Computed values

When LiCa2NSe (P4/mmm) is calculated with GGA-PBEsol, the E_form is -1.28 eV atom⁻¹.
When K2Ag2ThS4 (C2/m) (-1.6% uniaxial strain along [100]) is calculated with HSE, the volume per atom is 25.3 A^3/atom.
We ran HSE on SrMgF2 (No. 166) and found that its volume per atom is 19.3 A^3/atom.
We ran HSE on Cs2TaNbO6 (R3m) and found that its computed band gap Eg is 4.14 eV.
We ran r²SCAN on MnP-type PtGe (No. 62) (+1.5% biaxial strain in the (001) plane) and found that its near-Fermi-level density of states (DOS, window half-width ≈ 0.2 eV) is 0.227 states/eV per atom, its strain energy per atom is 5.120 meV atom⁻¹ and its average of the two in-plane principal stresses (tension taken as positive) is 3.377 GPa.
We ran GGA-PBEsol on Zr2HfSiO8 (No. 111) and found that its elastic constant C33 is 394.9 GPa, its elastic constant C44 is 86.10 GPa, its polycrystalline Poisson's ratio ν (Hill average) is 0.323, its isotropic aggregate VP is 7.345 km/s, its vt (polycrystal) is 3.759 km/s and its Debye temperature from elastic constants is 573.9 K.
We ran TPSS on Cu2WTiGe4 (No. 99) (remark: doubtful: it includes the strain energy of another functional's geometry) and found that its E_form is -0.14 eV atom⁻¹.
We ran OFR2 on GaPt (No. 194) and found that its volume per atom is 16.6 A^3/atom.
We ran HSE on Zr2MoAu (Fm-3m) (+1% biaxial strain in the (001) plane) and found that its computed band gap Eg is 0.00 eV.
When AgPtCd2 (No. 123) (on the lattice of Mg2PtAg) is calculated with optB88-vdW, the near-Fermi-level density of states (DOS, window half-width ≈ 0.2 eV) is 0.366 states/eV per atom.
When ordered GeS0.5Te0.5 (No. 166) is calculated with HSE, the computed band gap Eg is 0.40 eV.
We ran PET-OMat-S (machine-learned potential) on WNbSi (No. 62) (on the lattice of HfWSi) and found that its lowest q = 0 optical phonon frequency ν_opt (minus sign if imaginary) is 96.37 cm^-1.
We ran GGA-PBEsol on 2H delafossite CuYO2 (+1% biaxial strain in the (0001) plane, other dimensions held) and found that its computed band gap Eg is 2.61 eV. In experiments on unstrained CuYO2 (phase not stated), the optical gap is 3.5 eV.
We ran GGA-PBEsol on ZnPt2In (Cmcm) and found that its E_form is -0.46 eV atom⁻¹.
When CdCsSbCl6 (No. 149) is calculated with GGA-PBEsol, the εs is 10.8.
We ran TM on rock-salt LaO (Fm-3m) (+3% biaxial strain in the (001) plane, other dimensions held) and found that its near-Fermi-level density of states (DOS, window half-width ≈ 0.2 eV) is 0.531 states/eV per atom, its mean Fermi speed is 6.794 10⁵ m/s, its strain energy per atom is 27.39 meV atom⁻¹ and its average of the two in-plane principal stresses (tension taken as positive) is 8.211 GPa.
We ran GW (G0W0 from PBE) on ordered GeSe0.25S0.75 (No. 6) and found that its computed band gap Eg is 1.56 eV.
We ran r²SCAN on Mg2NiO3 (Immm) (-1.5% uniaxial strain along [100], other dimensions held) and found that its highest phonon frequency at q = 0 for the cell used in the calculation is 578.8 cm^-1, its largest atomic spin magnetic moment is 1.633 Bohr magnetons, its strain energy per atom is 2.367 meV atom⁻¹ and its applied uniaxial stress (σ > 0 for tension) is -5.592 GPa.
We ran HISS+SOC on In3Al2As2P3 (Imm2) and found that its computed direct gap Eg,dir is 1.903 eV.
When Zn4RhSc (No. 216) is calculated with GGA-PBEsol, the volume per atom is 14.1 A^3/atom.
We ran GGA-PBEsol on TiIrRhSn (I-4m2) (remark: doubtful: differences from other cells or methods may come from unequal k-meshes, smearings or other settings) and found that its lowest q = 0 optical phonon frequency ν_opt (minus sign if imaginary) is 116.5 cm^-1.
We ran r²SCAN on Zn2CdSTe2 (No. 119) (+3% uniaxial strain along [001]) and found that its strain energy per atom is 3.043 meV atom⁻¹ and its applied uniaxial stress (σ > 0 for tension) is 1.236 GPa.
We ran r2SCAN+rVV10 on PbC2O4 (No. 15) (on the lattice of SnC2O4) and found that its ⟨dNN⟩ is 1.420 Å and its average distance from the Pb site to its 4 nearest neighbors is 2.450 Å.
We ran GGA-PBEsol on AgLiPd2Nb2 (No. 38) (on the lattice of Zr2Pd2LiAg) and found that its near-Fermi-level density of states (DOS, window half-width ≈ 0.2 eV) is 0.814 states/eV per atom.
We ran PET-MAD-S 1.6 (machine-learned potential) on Al4ZnRu3 (No. 47) (remark: without LO-TO splitting) and found that its highest optical phonon frequency at Γ is 397 cm^-1.
When CuFr2F5 (No. 123) is calculated with r²SCAN, the magnetic moment is 0.23 μB per atom.
We ran HSE on BeCd3S3Te (No. 160) and found that its lowest q = 0 optical phonon frequency ν_opt (minus sign if imaginary) is 48.03 cm^-1.
We ran r²SCAN on WPdCo (Cmcm) and found that its density ρ is 14.51 g/cc, its ⟨dNN⟩ is 2.560 Å, its lattice parameter a is 2.696 Å, its length of lattice vector b is 13.87 Å, its lattice parameter c is 4.276 Å and its average distance from the Co site to its 12 nearest neighbors is 2.613 Å.
When Ga2HgPdLa (No. 119) is calculated with HSE, the lowest q = 0 optical phonon frequency ν_opt (minus sign if imaginary) is 42.41 cm^-1.
We ran GGA-PBEsol on cinnabar-type CdTe (remark: doubtful: the gap is so narrow that the bands may be crossed or inverted) and found that its computed band gap Eg is 0.09 eV. Measurements on CdTe (phase not stated) find a band gap of 1.5 eV (bulk crystal).
We ran HSE on Ag3AuSe2 (R32) (-2% uniaxial strain along [11-20]) and found that its volume per atom is 22.5 A^3/atom. In experiments on unstrained Ag3AuSe2 (I4132), the volume is 20.52 Å³/atom (diffraction).
When Sc2InAl3N6 (P-3m1) is calculated with AM05, the reciprocal of the direction-averaged inverse hole effective mass is 0.626 m_0.